First-principles data

We ran DFT (r2SCAN) on NaYAsBr (R3m, No. 160) (biaxially strained by +2% in the (0001) plane) and found that its total (electronic + ionic) dielectric constant is 15.

When GaAlP2 (R3m) (-3% biaxial strain in the (0001) plane) is calculated with DFT-PBE (remark: doubtful), the total (electronic + ionic) dielectric constant is 13.

We ran DFT-PBEsol on K3Br2I (P-6m2, No. 187) and found that its total (electronic + ionic) dielectric constant is 6.

We ran DFT-PBEsol on wurtzite ZnSe (biaxially strained by -0.75% in the (0001) plane) (remark: doubtful) and found that its total (electronic + ionic) dielectric constant is 10. Measurements on unstrained ZnSe (F-43m) find a static permittivity of 9.1 (clamped).

We ran DFT-PBE on GaN and found that its total (electronic + ionic) dielectric constant is 11. Experimentally, GaN (P63mc) has a static permittivity of 8.9 (wurtzite, 298 K).

We ran DFT-PBEsol on SrPbTi2O6 (Pmm2, No. 25) (remark: doubtful: two programs disagree under PBEsol) and found that its total (electronic + ionic) dielectric constant is 152. Experiment gives SrPbTi2O6 (alloy, P4mm) a static permittivity of 813 (298 K, dielectric measurement at 100 Hz).

When alpha-LiAlO2 (uniaxially strained by -0.5% along [0001]) is calculated with DFT-PBE, the total (electronic + ionic) dielectric constant is 12.

When TiSiO4 (P-421m) (on the lattice of GeSiO4) is calculated with DFT-PBE, the total (electronic + ionic) dielectric constant is 104. Experiment gives Ti0.5Si0.5O2 (alloy) a static permittivity of 23 (sol-gel film calcined at 600 C, 0.5 kHz to 13 MHz, approximate).

When ZrSiC2 (P63mc, No. 186) (uniaxially strained by -0.75% along [0001]) is calculated with DFT (r2SCAN), the total (electronic + ionic) dielectric constant is 18.

When rhombohedral perovskite BiAlO3 is calculated with DFT-PBEsol, the total (electronic + ionic) dielectric constant is 53. In experiments on BiAlO3 (R3c), the static permittivity is 94.2 (rhombohedral, ceramic, 298 K).

We ran PBE+D3(BJ) on LiH2N (P-421m, No. 113) and found that its total (electronic + ionic) dielectric constant is 6.

We ran DFT-PBEsol on ZrO2 (P42/nmc) (-1% uniaxial strain along [100]) and found that its total (electronic + ionic) dielectric constant is 51. In the lab, unstrained ZrO2 (tetragonal, P42/nmc) shows a static permittivity of 26 (ceramic, 298 K, at 100 kHz).

We ran DFT-PBE on PbCl2-type CdF2 and found that its total (electronic + ionic) dielectric constant is 12. As measured, CdF2 (fluorite, Fm-3m) has a static permittivity of 8.33 (298 K).

We ran DFT-PBE on Sc2InGaO6 (P-3m1, No. 164) (uniaxially strained by +1.5% along [0001]) and found that its total (electronic + ionic) dielectric constant is 34.

We ran DFT-PBEsol on SnGeO4 (P2/c, No. 13) and found that its total (electronic + ionic) dielectric constant is 14.

When CuZn2GaS4 (I-42m, No. 121) (uniaxially strained by -1.5% along [001]) is calculated with DFT-PBEsol (remark: doubtful), the total (electronic + ionic) dielectric constant is 10.

We ran DFT-PBE on GaAl4PAs4 (R3m) (+1% biaxial strain in the (0001) plane) (remark: doubtful) and found that its total (electronic + ionic) dielectric constant is 12.

We ran DFT-PBEsol on Mg4CdZnO6 (P2/m, No. 10) (8 GPa) and found that its total (electronic + ionic) dielectric constant is 13.

When KNaTiF6 (F-43m, No. 216) is calculated with DFT-PBE, the total (electronic + ionic) dielectric constant is 7.

When half-Heusler HfNiSi (biaxially strained by -0.75% in the (001) plane) is calculated with DFT-PBE (remark: doubtful), the total (electronic + ionic) dielectric constant is 24.

We ran DFT-PBE on GeSi2O6 (C2, No. 5) (lattice parameters set to SnSi2O6 values) and found that its total (electronic + ionic) dielectric constant is 5.

When CdZnS2 (P-4m2, No. 115) is calculated with DFT-PBEsol, the total (electronic + ionic) dielectric constant is 10.

We ran PBE+D3(BJ) on GaBNP (R3m) (remark: doubtful) and found that its total (electronic + ionic) dielectric constant is 10.

We ran DFT-PBEsol on tetragonal HfO2 (remark: doubtful) and found that its total (electronic + ionic) dielectric constant is 61. In experiments on HfO2 (phase not stated), the static permittivity is 25 (gate dielectric).